crystal & space group & system & theory & remark & valence band maximum below the vacuum level [eV] & measured \\
\hline
WS$_2$ & No. 194 & freestanding sheet, 2 monolayers & optB88-vdW & - & 5.49 & WS2 (R3m): ionisation energy 5.74 eV (film, 1 layer) \\
BiSbO$_4$(010) surface & No. 65 & 7.4-Å-thick slab & DFT-PBE & - & 6.15 & - \\
LaYSc$_2$O$_6$(010) surface & No. 8 & 5.1-Å-thick slab & DFT (LDA) & - & 4.51 & - \\
In$_2$GaSb$_2$As(010) surface & No. 8 & 9.0-Å-thick slab & DFT-r2SCAN & - & 4.94 & - \\
CrOCl & Pmmn & sheet, 1 layer & DFT-PBE & - & 5.74 & - \\
LuCuNI & P3m1 & (11-20) surface, 7.4 Å film & PBE+D3(BJ) & - & 3.74 & - \\
TiO2(B) & C2/m & (100) surface, 17.6 Å film & DFT-PBE & - & 7.45 & TiO2 (anatase, I41/amd): ionisation energy 7.3 eV (valence band maximum relative to vacuum) \\
3R-MoS2 & R3m & sheet, 2 layers & DFT (LDA) & doubtful & 5.41 & MoS2 (2H monolayer, P63/mmc): ionisation energy 6.02 eV (monolayer, UPS) \\
zinc-blende AlP(110) surface & No. 216 & 13.5-Å-thick slab & SCAN & - & 5.98 & - \\
ZnSiCl$_6$ & - & freestanding sheet & rSCAN & - & 7.95 & - \\
InAlN$_2$(11$\bar{2}$0) surface & No. 160 & 5.0-Å-thick slab & DFT-r2SCAN & - & 5.01 & - \\
ThTe2I2 & C2/m & sheet, 2 layers & DFT-PBEsol & - & 5.43 & - \\
SnGe & F-43m & (110) surface, 8.8 Å film, hydrogen-capped & DFT-PBEsol & - & 4.51 & - \\
YScAlN$_3$(11$\bar{2}$0) surface & No. 156 & 4.8-Å-thick slab & DFT (LDA) & - & 3.74 & - \\
LaSO(110) surface & No. 64 & 5.4-Å-thick slab & PBE+D3(BJ) & - & 4.10 & - \\
β-Ga$_2$O$_3$(100) surface & - & 11.9-Å-thick slab & DFT (LDA) & - & 7.30 & - \\